Simulation summary

Task: estimate the DFT-r2SCAN result for a sheet of BiGa2SbTe6 [Pm] (1L) (remark: doubtful: it includes the strain energy of another functional's geometry).
Answer: enthalpy of formation -0.24 eV/atom

Task: estimate the MS2 result for Hf2O8TiZr [P-42m].
Answer: enthalpy of formation -3.55 eV/atom

Q: What does LAK give for NbSn2Ta3Zr2 [Pm] (remark: doubtful: it includes the strain energy of another functional's geometry)?
A: The enthalpy of formation is -0.04 eV/atom.

Task: estimate the revPBE+D3 result for glaserite K3NaO8S2 (remark: doubtful: it includes the strain energy of another functional's geometry).
Answer: enthalpy of formation -1.91 eV/atom

Q: What does DFT-PBEsol give for AgCl2Cs2F4In [I4/mmm]?
A: The enthalpy of formation is -2.03 eV/atom.

Task: estimate the DFT-PBEsol result for SnCdSeTe [R3m].
Answer: enthalpy of formation -0.35 eV/atom

Q: What does PBE+D3(BJ) give for a sheet of GeSb4Se8Sn (remark: doubtful: it includes the strain energy of another functional's geometry)?
A: The enthalpy of formation is -0.23 eV/atom.

Task: estimate the PET-MAD-S 1.6 (machine-learned potential) result for Ge3Si7 [Cm].
Answer: enthalpy of formation 0.00 eV/atom

Task: estimate the BLYP result for CN2Ti3 [P-3m1] (remark: doubtful: it includes the strain energy of another functional's geometry).
Answer: enthalpy of formation -1.66 eV/atom

Task: estimate the DFT (LDA) result for MoO4S4W3 [Cm] (remark: doubtful: it includes the strain energy of another functional's geometry).
Answer: enthalpy of formation -1.69 eV/atom

Q: What does WC give for 4H-MnO3Sr (remark: not the ground state; doubtful: it includes the strain energy of another functional's geometry)?
A: The enthalpy of formation is -2.37 eV/atom.

Q: What does r2SCAN+D4 give for CuPt-type As2GaIn (remark: doubtful: it includes the strain energy of another functional's geometry)?
A: The enthalpy of formation is -0.38 eV/atom.

Q: What does RPBE give for AlO4Ta [C2/m] (remark: doubtful: it includes the strain energy of another functional's geometry)?
A: The enthalpy of formation is -2.77 eV/atom.

Q: What does DFT-PBE give for MoN4Nb2Ti [P-6m2]?
A: The enthalpy of formation is -0.97 eV/atom.

Q: What does r2SCAN+D3(BJ) give for a sheet of Ga2In4Se5Te [Cm] (1L)?
A: The enthalpy of formation is -0.54 eV/atom.

Task: estimate the MACE-MPA-0 (machine-learned potential) result for a sheet of Mo4S3Te5 [Pm] (1 layer) (remark: doubtful: it includes the strain energy of another functional's geometry).
Answer: enthalpy of formation -0.39 eV/atom

Q: What does PET-MAD-S 1.6 (machine-learned potential) give for a sheet of As2I3P3Sb2?
A: The enthalpy of formation is -0.01 eV/atom.

Q: What does DFT (LDA) give for C2HfNb [Pmmn] (remark: doubtful: it includes the strain energy of another functional's geometry)?
A: The enthalpy of formation is -0.83 eV/atom.

Q: What does DFT-PBEsol give for Br3Ca2Cl [Pm]?
A: The enthalpy of formation is -2.24 eV/atom.

Q: What does DFT-PBE give for BaGe2Sn [Cmcm] (remark: doubtful: it includes the strain energy of another functional's geometry)?
A: The enthalpy of formation is -0.34 eV/atom.

Task: estimate the PBE+D3 result for chalcopyrite AlCuS2 [I-42d] (remark: doubtful: it includes the strain energy of another functional's geometry).
Answer: enthalpy of formation -0.90 eV/atom

Task: estimate the DFT-PBEsol result for Ba2GeO6Re [P-3m1].
Answer: enthalpy of formation -2.04 eV/atom

Task: estimate the DFT-PBE result for GaInN6Sc3Y [Cm] (remark: doubtful: it includes the strain energy of another functional's geometry).
Answer: enthalpy of formation -1.11 eV/atom

Q: What does DFT-PBE give for AlAsInSb [Pm]?
A: The enthalpy of formation is -0.20 eV/atom.

Task: estimate the rev-vdW-DF2 result for BiSb3Sn2Te8 [Cm].
Answer: enthalpy of formation -0.20 eV/atom

Q: What does PET-MAD-S 1.6+D3(BJ) (machine-learned potential) give for In2Sc5N7 [C2/m]?
A: The enthalpy of formation is -1.65 eV/atom.

Task: estimate the MACE-MPA-0 (machine-learned potential) result for Li3SbO4 [I4/mmm].
Answer: enthalpy of formation -1.94 eV/atom

Q: What does DFT-PBEsol give for CNbV [P3m1]?
A: The enthalpy of formation is -0.49 eV/atom.

Task: estimate the SCAN result for GaInO6Sc2 [Cm] (remark: doubtful: it includes the strain energy of another functional's geometry).
Answer: enthalpy of formation -2.83 eV/atom

Q: What does DFT-PBEsol give for Sc5InN6 [C2/m]?
A: The enthalpy of formation is -1.71 eV/atom.

Q: What does DFT (LDA) give for Mg2Sn [P-62m]?
A: The enthalpy of formation is -0.10 eV/atom.
As measured, Mg2Sn (Fm-3m) has a formation enthalpy of -18.3 kcal/mol, or -0.265 eV/atom (298 K).

Task: estimate the PET-OMat-S (machine-learned potential) result for Bi2Ge2Te5 [Cm].
Answer: enthalpy of formation -0.11 eV/atom
When Bi2Ge2Te5 (P-3m1) is measured, the formation enthalpy is -210 kJ/mol, or -0.2418 eV/atom (powder, 298 K, EMF of concentration cells).